DFT results

PBE run on Cs2LaTa2O8 (P4/mmm), +0.8% uniaxial strain along [100] finished: energy relative to the unstrained cell = 0.562 meV/atom, uniaxial stress, positive in tension = 1.371 GPa
LDA run on TiN (P6_3/mmc), in the unit cell of ZrN (remark: doubtful) finished: mean Fermi velocity = 2.954 10⁵ m/s
AM05 run on vacancy-ordered double perovskite Rb2TeCl6 (Fm-3m), -2.4% equibiaxial strain in (001) finished: volume = 31.4 Å³ per atom [expt.: unstrained Rb2TeCl6 (Fm-3m): volume 29.77 Å³/atom (diffraction)]
B3LYP run on cubic BaTiO3 (Pm-3m) finished: calculated smallest direct gap = 3.523 eV [expt.: band gap 3.41 eV (thermal gap from high-temperature equilibrium conductivity (above 600 C), conductivity minimum vs PO2)]
r2SCAN run on hexagonal antiperovskite NaBa3N, [0001], [1-100] shear strain component = +4.5% finished: density of states within about 0.2 eV of the Fermi level = 0.680 states/eV per atom, energy relative to the unstrained cell = 0.320 meV/atom, shear stress = 0.058 GPa
PBE run on Fe3Co3Ni4 (P4mm), uniaxially strained by +1% along [001] finished: net magnetic moment = 1.55 μB per atom [expt.: unstrained Fe3Co3Ni4 (alloy, Fm-3m): saturation moment per atom 1.459 μB (saturation magnetisation from 60-300 K extrapolated to 0 K)]
PBE0@PBE run on SnGe3O8 (C2/m) finished: calculated band gap = 4.11 eV
PBEsol run on wurtzite InAs (P63mc) (remark: doubtful) finished: density = 5.577 g/cm³ [expt.: InAs (F-43m): density 5.67 g/cm³]